## SrB6 [Pm-3m]
MS2 results
unit cell dimension a: 4.175 angstrom
experiment: a = 4.198 Å (CaB6 type, 300 K, X-ray diffraction)

## BaSm2CuO5 [Pnma]
DFT-PBEsol results
remark: in its own antiferromagnetic order; 4f moments left out
net magnetic moment μ: 0.0 Bohr magnetons per atom

## B2 ScRu
optB86b-vdW results
unit cell dimension a: 3.183 angstrom
experiment: a = 3.203 Å (CsCl type)

## LiN3 [C2/m]
HSE06+D3 results
V/N: 11 Å^3/atom

## RbBa2P5O15 [Pc], on the r2SCAN structure
PBE0 results
computed lowest direct bandgap: 7.94 eV

## CsTa3O6(SeO3)2 [P-3m1]
vdW-DF-cx results
unit cell dimension a: 5.563 angstrom
unit-cell edge length c: 10.502 angstrom
experiment: a = 5.515, c = 10.571 Å (293 K, diffraction)

## CsCl-type TlBr [Pm-3m]
MS2 results
unit cell dimension a: 3.962 angstrom
experiment: a = 3.98 Å (CsCl type)

## alpha-SnSe [Pnma]
r²SCAN0 results
static dielectric constant ε0: 21
experiment: static permittivity = 45 (orthorhombic, distorted NaCl)

## monoclinic SrAl2O4
BEEF-vdW results
V/N: 14 Å^3/atom
experiment: volume = 13.71 Å³/atom (diffraction)

## marcasite-type OsSb2
DFT (r2SCAN) results
computed lowest direct bandgap: 0.94 eV

## CaZnOS [P63mc]
hybrid DFT (HSE06) results
unit cell dimension a: 3.757 angstrom
unit-cell edge length c: 11.421 angstrom
experiment: a = 3.757 Å (hexagonal)

## L12-ordered CoPt3
vdW-DF-cx results
V/N: 14 Å^3/atom
experiment: volume = 14.06 Å³/atom (diffraction)

## PrFe4P12 [Im-3]
DFT-PBEsol results
unit cell dimension a: 7.737 angstrom
experiment: a = 7.815 Å (X-ray diffraction)

## CsCl-type TmAu [Pm-3m]
DFT (r2SCAN) results
V/N: 22 Å^3/atom
experiment: volume = 21.80 Å³/atom (diffraction)

## HoNiSb [F-43m]
LAK results
V/N: 22 Å^3/atom
experiment: volume = 20.74 Å³/atom (diffraction)

## malayaite (CaSnSiO5)
HSE06+D3 results
high-frequency dielectric constant: 3.10

## NaCl-type AgF
revTPSS results
formation enthalpy: -0.8 eV atom⁻¹
experiment: formation enthalpy = -204.6 kJ/mol (rock salt (B1), 298.15 K)

## B1 GdN
vdW-DF-cx results
net magnetic moment μ: 3.5 Bohr magnetons per atom
experiment: saturation moment per atom = 3.3 μB (0 K)

## Heusler Mn2VAl [Fm-3m]
PBE0 results
V/N: 15 Å^3/atom

## DyFeO3 [Pnma]
revPBE+D3 results
V/N: 11 Å^3/atom
experiment: volume = 11.31 Å³/atom (293 K, diffraction)

## C15 LuFe2 [Fd-3m]
BEEF-vdW results
V/N: 16 Å^3/atom

## A15 V3Ge [Pm-3n]
PBE+D3 results
unit cell dimension a: 4.697 angstrom
experiment: a = 4.769 Å (beta-W type (A15), X-ray diffraction)

## Heusler Co2TiAl [Fm-3m]
DFT-PBEsol results
unit cell dimension a: 5.762 angstrom
experiment: a = 5.847 Å (L2_1 (Heusler))

## orthorhombic Mo2C
DFT-PBE results
V/N: 13 Å^3/atom